DFT results

formula  symmetry  system  observed  method  result
Ba2YCu3O8  P4/mmm  La substituting for Ba, 1 in 4  -  DFT (PBE)  lattice constant a 3.898 Å; lattice constant c 11.58 Å; mean distance from the doped site to its 8 nearest neighbours 2.625 Å; change in volume per atom -1.052 %
RbBe₂BO₃F₂  R32, rhombohedral  neutral missing fluorine atom, 36-site supercell  undoped RbBe2BO3F2 (R32): optical gap = 8.18 eV (UV absorption edge)  HSE06@PBE  calculated widest gap near the Fermi level 5.661 eV; calculated gap between filled and empty levels 1.406 eV; net spin moment of the cell 1 μB; largest spin moment on one atom 0.067 μB